Experiment gives unstrained PbSe (Fm-3m) a band gap of 0.26 eV (295 K, optical absorption edge). At the WC level, clausthalite (lead selenide) (-0.8% biaxial strain parallel to (110)) shows a calculated bandgap of 0.00 eV.